Computed values

Calculations on rhombohedral Pd₂Ag₃ (R3̄m) with SevenNet-l3i5 (machine-learned potential) yield a bulk modulus B0 of 119 GPa.
Calculations on marcasite-type nickel diarsenide (+1.5% biaxial strain in the (001) plane) with r2SCAN yield a lattice parameter along the a axis of 4.826 Å, a b-axis length of 5.857 Å, a unit-cell edge length c of 3.501 Å, a D_calc of 7.000 g/cm^3, a mean nearest-neighbor separation of 2.373 Å and a shortest Ni–neighbor distance in the first coordination shell of 2.373 Å. As measured, NiAs2 (Pnnm) has a = 4.758, b = 5.795, c = 3.545 Å (diffraction, on the paper's own axes). As measured, unstrained NiAs2 (rammelsbergite, Pnnm) has a density of 7.091 g/cm³ (300 K).
Calculations on Mg2YBiO6 (R3) with LDA (remark: doubtful) yield a hole conductivity effective mass (directional harmonic mean) of 3.399 m_e.
With rVV10, we obtain for monoclinic Hf₂NbSnS₈ (P2/m) (-1% uniaxial strain along [001]) a volume per atom of 22.3 Å3/atom.